Simulation summary

formula, space group, method, volume [Å³/atom], experiment
ordered SrHf0.25Ti0.75O3, No. 88, HSE06 hybrid DFT, 12.3, -
Li2Mg5Ti3O5N3F2, No. 123, r2SCAN+rVV10, 9.1, -
Y(BF4)3, No. 161, r2SCAN meta-GGA, 13.5, -
Y2Ti(AsF6)4F6, No. 12, r2SCAN meta-GGA, 14.3, -
Y5GaSi6O21, No. 5, PBE0, 12.4, -
LiGdHg22Cd8S32, P-42m, r2SCAN meta-GGA, 25.8, -
CaIn2S4, No. 166, HSE06+D3, 24.7, CaIn2S4 (Fd-3m): volume = 22.33 Å³/atom (diffraction)
Li7SrCo10Al12, No. 129, r2SCAN meta-GGA, 14.7, -
Rh3In3Sn, No. 11, r2SCAN meta-GGA, 18.4, -
La3Al5O12 garnet, -, HSE06 hybrid DFT, 11.9, -
Hg3BeS4, No. 121, r2SCAN meta-GGA, 22.4, -
Ba2Ac2FeCrTi2O12, No. 122, r2SCAN meta-GGA, 12.6, -
BaPtSb, No. 187, r2SCAN meta-GGA, 29.9, -
Ir2Si, No. 164, r2SCAN+rVV10, 13.6, -
YNi3Cu2, No. 191, r2SCAN meta-GGA, 13.6, -
Ni5Rh2Ga, No. 123, r2SCAN meta-GGA, 11.8, -